{"compound": "uvarovite (Ca3Cr2Si3O12)", "method": "BLYP", "spin moment per Cr atom [μB]": 2.42}
{"compound": "thallium chloride", "space_group": "Pm-3m", "system": "based on the r²SCAN-rVV10 crystal structure", "method": "r2SCAN+rVV10 with independent particles and G0W0's gap, at 589 nm", "optical refractive index": 2.25, "birefringence δ": 0.000, "measured": "refractive index = 2.198 (at 750 nm)"}
{"compound": "Heusler Co2FeGe", "space_group": "Fm-3m", "method": "rev-vdW-DF2", "spin moment per Co atom [μB]": 1.36, "spin moment per Fe atom [μB]": 2.80, "measured": "ordered moment = 2.56 μB (for Fe, 5 K, powder neutron diffraction)"}
{"compound": "cubic perovskite TlMnCl3", "space_group": "Pm-3m", "method": "B3LYP", "remark": "in its own antiferromagnetic order", "magnetic moment [μB/atom]": 0.00}
{"compound": "fcc calcium", "space_group": "Fm-3m", "method": "DFT (LDA)", "longitudinal sound speed [km/s]": 4.04, "v_T [km/s]": 2.00, "Θ_D [K]": 194, "measured": "longitudinal speed of sound = 4.39 km/s, transverse speed of sound = 2210 m/s (α (Cu type, fcc)), Debye temperature = 230 K (compiled low-temperature limit)"}
{"compound": "α-thallium", "method": "optB88-vdW", "elastic stiffness constant C33 [GPa]": 50.4, "elastic stiffness constant C44 [GPa]": 7.5, "elastic stiffness constant C66 [GPa]": 3.7, "measured": "C33 = 54.9 GPa (α-Tl, hcp), C44 = 7.3 GPa (hcp, 300 K), C66 = 2.7 GPa (hcp, 300 K)"}
{"compound": "praseodymium arsenide", "space_group": "Fm-3m", "method": "PBE+D3", "a-axis lattice constant [Å]": 6.020, "measured": "a = 6 Å (NaCl type (B1))"}
{"compound": "Ba(IO3)2·H2O", "space_group": "C2/c", "method": "DFT-r2SCAN", "E_coh [eV per atom]": 3.54}
{"compound": "diamond cubic Si", "space_group": "Fd-3m", "method": "r2SCAN, Reuss's bound at 300 K", "bulk modulus K [GPa]": 95, "measured": "bulk modulus = 97.83 GPa (single crystal, from elastic constants)"}
{"compound": "Cr3Si-type V3Ge", "method": "r2SCAN+D4", "bulk modulus K [GPa]": 200, "measured": "bulk modulus = 176.7 GPa (A15, 4 K, adiabatic)"}
{"compound": "L21 Pd2TiIn", "method": "HSEsol", "a-axis lattice constant [Å]": 6.341, "measured": "a = 6.365 Å"}
{"compound": "holmium manganite", "space_group": "P63cm", "method": "B3LYP", "remark": "4f moments left out", "magnetic moment [μB/atom]": 0.27}
{"compound": "gamma-bismuth tungstate", "method": "BLYP", "mean atomic volume [Å3/atom]": 15.6, "measured": "volume = 13.53 Å³/atom (296 K, diffraction)"}
{"compound": "mercury chromium sulfide", "space_group": "Fd-3m", "method": "optB86b-vdW", "remark": "the same as without the splitting, since it is a metal in optB86b-vdW", "maximum Gamma-point phonon wavenumber with the LO-TO correction [cm^-1]": 371}
{"compound": "yttrium aluminum garnet (YAG)", "method": "rev-vdW-DF2", "a-axis lattice constant [Å]": 12.052, "measured": "a = 12.016 Å"}
{"compound": "gold", "method": "DFT-PBEsol", "modulus of elasticity in shear (isotropic) [GPa]": 24.1, "isotropic modulus of elasticity E [GPa]": 69.0, "isotropic Poisson ratio ν": 0.435, "elastic stiffness constant C11 [GPa]": 194, "elastic stiffness constant C12 [GPa]": 167, "elastic stiffness constant C13 [GPa]": 167, "measured": "shear modulus = 27.8 GPa (298 K), Young's modulus = 79 GPa (fcc), Poisson's ratio = 0.42 (hard drawn), C11 = 186 GPa (single crystal, 298 K, adiabatic), C12 = 157 GPa (single crystal, 298 K, adiabatic)"}
{"compound": "alpha-titanium silicon carbide", "method": "PBEsol, Reuss's bound at 300 K, on the crystal relaxed again in that", "bulk modulus K [GPa]": 190, "measured": "bulk modulus = 190 GPa"}
{"compound": "Cs2PdSe8", "space_group": "I41/acd", "method": "DFT-HSE06", "a-axis lattice constant [Å]": 15.268, "length of lattice vector c [Å]": 13.432}
{"compound": "chalcopyrite zinc tin antimonide", "method": "DFT-PBEsol", "E_form [eV per atom]": -0.01}
{"compound": "Pt2Al3", "space_group": "P-3m1", "method": "revTPSS", "a-axis lattice constant [Å]": 4.207, "length of lattice vector c [Å]": 5.181, "measured": "a = 4.209 Å (hexagonal)"}
{"compound": "zinc blende beryllium selenide", "method": "DFT-PBE", "a-axis lattice constant [Å]": 5.186, "measured": "a = 5.14 Å (cF8)"}
{"compound": "wurtzite copper hydride", "method": "BEEF-vdW", "E_form [eV per atom]": 0.22, "measured": "formation enthalpy = 5.1 kcal/mol (298 K)"}
{"compound": "mercurous chloride", "space_group": "I4/mmm", "system": "based on the r²SCAN-rVV10 crystal structure", "method": "G0W0 from r2SCAN", "calculated minimum vertical gap between the valence and conduction bands [eV]": 4.58}
{"compound": "Ba2YGaTe5", "space_group": "Cmc21", "method": "optB86b-vdW", "E_form [eV per atom]": -1.35}
{"compound": "Heusler Co2TiAl", "space_group": "Fm-3m", "method": "r2SCAN+rVV10", "E_coh [eV per atom]": 5.26}
{"compound": "alpha-manganese sulfate", "method": "r2SCANh", "E_form [eV per atom]": -1.80, "measured": "formation enthalpy = -254.6 kcal/mol (298 K, evaluated from literature data)"}
{"compound": "KYbSiS4", "space_group": "P21", "method": "PBE+D3", "mean atomic volume [Å3/atom]": 23.6, "measured": "volume = 24.10 Å³/atom (298 K, diffraction)"}
{"compound": "alpha-nickel(II) sulfide", "space_group": "P63/mmc", "method": "PBE+D3", "remark": "D3 may have made this false", "magnetic moment [μB/atom]": 0.00}
{"compound": "B2 nitinol", "space_group": "Pm-3m", "method": "MS2", "mean atomic volume [Å3/atom]": 13.3, "measured": "TiNi (P21/m): volume = 13.68 Å³/atom (diffraction)"}
{"compound": "Cu3Au-type PtCu3", "method": "DFT-r2SCAN", "mean atomic volume [Å3/atom]": 12.6}
{"compound": "Ba2B10O17", "space_group": "P-1", "method": "DFT-r2SCAN", "E_form [eV per atom]": -2.75}
{"compound": "chromium germanium carbide MAX phase", "space_group": "P63/mmc", "method": "r2SCAN+rVV10", "E_coh [eV per atom]": 4.88}